Calculated properties

compound, symmetry, system, experimental value, method, compression modulus [GPa]
Ca2ZrTiO6, "P4mm, No. 99", -, -, DFT-PBEsol, 115
Zn2SnSiO6, R3, -, -, MACE-MPA-0+D3(BJ) (machine-learned potential), 155
Ga4NP3, "R3m, No. 160", -, -, DFT-PBE, 85
ordered PbTe0.5S0.5, "P4/mmm, No. 123", -, -, PET-OMat-S (machine-learned potential), 47
Cd4MnSe5, "R3m, No. 160", -, -, MACE-MPA-0 (machine-learned potential), 41
Co5Pt3SiGe3, "P3m1, No. 156", -, -, MACE-MPA-0 (machine-learned potential), 187
TiCoAl2, "P4/mmm, No. 123", -, -, PET-OMat-S (machine-learned potential), 129
InGa3P3As, "P3m1, No. 156", -, -, DFT-PBEsol, 75
Ga4TeSe2S, P3m1, -, -, SevenNet-l3i5+D3(BJ) (machine-learned potential), 29
Cu2InAlO4, P-3m1, -, -, SevenNet-0 (machine-learned potential), 139
TiMoC2, P4/mmm, on the lattice of TiZrC2, -, DFT-PBEsol, 169
MnFe3Pd4, I4/mmm, -, -, PET-OMat-S (machine-learned potential), 149
Cu3Au-type PtCu3, -, -, -, DFT-PBE, 168
rock-salt InN, -, -, "bulk modulus 163 GPa (rock-salt, high-pressure phase, zero-pressure value, energy-dispersive XRD)", DFT-PBEsol, 173
Lu2InGaO6, "P-3m1, No. 164", -, -, MACE-MPA-0+D3(BJ) (machine-learned potential), 151
MgLa6Ga, "P4/mmm, No. 123", -, -, PET-OMAD-S (machine-learned potential), 35
PdMg3, "Pm-3m, No. 221", -, -, PET-OMat-S (machine-learned potential), 61
HfWC, "P3m1, No. 156", -, -, DFT-PBEsol, 248
Si3CO8, "C2, No. 5", -, -, SevenNet-0 (machine-learned potential), 30
α-GeTe, R3m, -, bulk modulus 36.7 GPa (resonant ultrasound spectroscopy at room temperature), DFT-PBE, 33
hexagonal ZnSe, -, -, ZnSe (F-43m): bulk modulus 61.8 GPa, DFT-PBE, 57
NbW2MoS8, "P3m1, No. 156", -, -, GFN1-xTB (tight binding), 58
KTlCl2, "P-3m1, No. 164", -, -, DFT-PBEsol, 20
NaLaZr2O6, "P4/mmm, No. 123", -, -, MACE-MPA-0+D3(BJ) (machine-learned potential), 172